First-principles data

| Compound | Symmetry | Case | Theory | Remark | Mean atomic volume [Å³ per atom] | measured |
|---|---|---|---|---|---|---|
| Ta4CdC3 | P63/mmc, no. 194 | - | DFT-PBEsol | - | 13.1 | - |
| Ti7W6O30 | P3 | - | MACE-MPA-0 (machine-learned potential) | - | 12.8 | - |
| HgBi2 | P-3m1 | - | DFT (r2SCAN) | doubtful: it relaxed to a cell whose proportions differ from the given one's by over 8% | 34.2 | - |
| GdY3Cu2O8 | Amm2, no. 38 | -1% strain applied along the [010] axis | CHGNet 0.3.0 (machine-learned potential) | - | 12.7 | - |
| Fe2Co4AlIn | P4/nmm, no. 129 | - | SevenNet-l3i5 (machine-learned potential) | - | 12.5 | - |
| PtS2 | R-3m, no. 166 | - | rev-vdW-DF2 | - | 22.1 | PtS2 (P-3m1): volume = 18.26 Å³/atom (diffraction) |
| Zn4InAlO7 | P63/mmc, no. 194 | -0.8% strain applied along the [1-100] axis | MACE-MPA-0 (machine-learned potential) | - | 12.0 | - |
| CsRbIn2Br4 | C2 | C2 order with 67% unlike pairs | DFT-PBEsol | - | 39.0 | - |
| Mg2MnAs2O8 | P-1, no. 2 | - | PET-OMat-S (machine-learned potential) | - | 13.0 | - |
| RbYbSe2 | R-3m, no. 166 | biaxially strained by +1% in the (0001) plane | OFR2 | - | 29.0 | - |
| Ge4SeS3 | Pm, no. 6 | 33% unlike-species pairs, Pm ordering | rev-vdW-DF2 | - | 24.1 | - |
| 4H-SiC | P63mc | - | GFN1-xTB (tight binding) | - | 11.3 | SiC (R3m): volume = 10.33 Å³/atom (diffraction) |
| BiO2 | P42/mnm | started as rutile | DFT-PBEsol | - | 15.4 | BiO2 (P21/m): volume = 23.80 Å³/atom (298 K, diffraction) |
| GeH3Cl | Cmc21 | - | HSE06+D3 | - | 17.0 | - |
| La4SbS7 | P-4m2, no. 115 | - | SevenNet-0 (machine-learned potential) | - | 23.9 | - |
| HfNiGa | P-62m | +3% uniaxial strain along [0001] | DFT (r2SCAN) | - | 15.2 | - |
| Hf3Pd2Al3 | P-62m, no. 189 | -1% strain applied along the [1-100] axis | DFT-PBEsol | - | 17.9 | - |
| Ti4CoCu8Al3 | P4/mmm, no. 123 | biaxially strained by -0.8% in the (001) plane | EAM (force field) | doubtful: it relaxed to a cell whose proportions differ from the given one's by over 8% | 14.3 | - |
| Sb4TeSe3Cl4 | P3m1, no. 156 | biaxially strained by -1.6% in the (0001) plane | HSE06+D3 | - | 29.6 | - |
| VCo3 | P63/mmc, no. 194 | biaxially strained by +1.5% in the (0001) plane | DFT-PBEsol | - | 10.6 | unstrained VCo3 (P6/mmm): volume = 11.21 Å³/atom (diffraction) |
| chalcopyrite ZnGeAs2 | - | - | DFT-PBEsol | - | 22.4 | volume = 22.40 Å³/atom (diffraction) |
| HfTiSiGe | P21/m, no. 11 | biaxially strained by +0.8% in the (001) plane | CHGNet 0.3.0 (machine-learned potential) | - | 16.8 | - |
| Au2Ag2Ga | Cmcm, no. 63 | - | DFT (r2SCAN) | - | 17.8 | - |
| Ce2Ni4InSi3 | P-4m2, no. 115 | - | DFT (r2SCAN) | - | 16.2 | - |
| Bi3SbTe6 | R-3m, no. 166 | P = 2 GPa | GFN1-xTB (tight binding) | - | 29.0 | - |
| RbMg4Sb3 | P4/mmm, no. 123 | +0.5% strain applied along the [001] axis | DFT-PBEsol | - | 30.5 | - |
| MoRu6Co | Cmm2, no. 35 | - | DFT-PBEsol | - | 13.2 | - |
| Mg3Nb2Se8 | C2/m, no. 12 | - | SevenNet-l3i5 (machine-learned potential) | - | 26.2 | - |
| Rb2MgMnF6 | P4/mmm, no. 123 | biaxially strained by +0.5% in the (001) plane | DFT-PBEsol | not the ground state | 14.3 | - |
| Ta4AlGe | I422 | - | DFT (LDA) | - | 16.2 | - |
| RuCo2Ni | Cm, no. 8 | - | PET-OMat-S (machine-learned potential) | - | 11.6 | - |
| CdClI | P2/m, no. 10 | - | PBEsol+D3 | - | 27.8 | - |